DFT results

When PdSnSb (space group F-43m, #216) is calculated with PET-OMat-S (machine-learned potential), the bulk modulus is 82 GPa. When YRhCuZn (space group F-43m) is calculated with GGA-PBEsol, the bulk modulus is 117 GPa. We ran GFN1-xTB (tight binding) on Pb5HgTe6 (space group C2/m, #12) and found that its bulk modulus is 89 GPa. When MgCdCu (space group P4/nmm, #129) is calculated with GGA-PBEsol, the bulk modulus is 67 GPa. We ran GGA-PBEsol on BaCa2PAs (space group P4mm, #99) and found that its bulk modulus is 30 GPa. When ordered Cd0.5Hg0.25Zn0.25S0.25Te0.75 (space group Amm2, #38) is calculated with GGA-PBEsol, the bulk modulus is 45 GPa. When AlGa2PAs2 (space group I-4m2, #119) is calculated with SevenNet-l3i5 (machine-learned potential), the bulk modulus is 67 GPa. When TaTiGe2Si2 (space group C2/m, #12) is calculated with MACE-MPA-0 (machine-learned potential), the bulk modulus is 139 GPa. We ran GGA-PBEsol on TaRu2Cu (space group I-4m2) and found that its bulk modulus is 264 GPa. We ran MACE-MPA-0 (machine-learned potential) on BaCuBSe3 (space group C2/m, #12) and found that its bulk modulus is 24 GPa. We ran GGA-PBEsol on Hf5Pd3 (space group P4/mmm, #123) and found that its bulk modulus is 147 GPa. We ran PET-OMat-S (machine-learned potential) on WCo8 (space group I4/mmm, #139) and found that its bulk modulus is 182 GPa. We ran MACE-MPA-0 (machine-learned potential) on SrZrSO6 (space group P312, #149) and found that its bulk modulus is 96 GPa. When Hg6SeSTe4 (space group C2, #5) is calculated with PET-MAD-S 1.6 (machine-learned potential), the bulk modulus is 14 GPa. We ran GGA-PBEsol on AuInSn (space group Ima2, #46) and found that its bulk modulus is 76 GPa. When Na2SnH6 (space group Fm-3m) is calculated with GGA-PBEsol, the bulk modulus is 19 GPa. When osmium tetraphosphide (space group C2221, #20) is calculated with GGA-PBEsol, the bulk modulus is 175 GPa. When AgCuO2 (space group Pmmm, #47) is calculated with r²SCAN, the bulk modulus is 123 GPa. As measured, AgCuO2 (C2/m) has a bulk modulus of 118.2 GPa (high-pressure X-ray powder diffraction to 36 GPa). We ran LDA on ordered Ga0.5Al0.5As0.5P0.25Sb0.25 (space group P2, #3) and found that its bulk modulus is 72 GPa. When ordered AlAs0.25Sb0.75 (space group P-4m2, #115) is calculated with r²SCAN, the bulk modulus is 60 GPa. When NiAuCd2 (space group R3m, #160) is calculated with PET-OMat-S (machine-learned potential), the bulk modulus is 83 GPa. When ordered LaIn0.5Ga1.5Al2 (space group Amm2, #38) is calculated with GGA-PBEsol, the bulk modulus is 75 GPa. We ran GGA-PBEsol on Ge3C (space group P-3m1, #164) and found that its bulk modulus is 80 GPa. When ordered Mg0.5Cd0.5Be2Te3 (space group P3, #143) is calculated with PET-OMat-S (machine-learned potential), the bulk modulus is 46 GPa. We ran r²SCAN on LaEuPd6Au4 (space group Immm, #71) and found that its bulk modulus is 127 GPa. We ran r²SCAN on Nb3W5 (space group Im-3m, #229) and found that its bulk modulus is 263 GPa. We ran PET-OMat-S (machine-learned potential) on MgMn3STe3 (space group Amm2, #38) (remark: not the ground state) and found that its bulk modulus is 41 GPa. When ZrVN (space group P3m1, #156) is calculated with HSE, the bulk modulus is 212 GPa. We ran r²SCAN on CaMgSn (space group Pnma) and found that its bulk modulus is 45 GPa. When Au2NiGa (space group P4/mmm, #123) is calculated with GGA-PBEsol, the bulk modulus is 169 GPa. When Sr2IrPtIn4 (space group Amm2, #38) is calculated with HSE, the bulk modulus is 58 GPa. When ordered ZnSiP0.5Sb1.5 (space group C2, #5) is calculated with GGA-PBEsol, the bulk modulus is 64 GPa.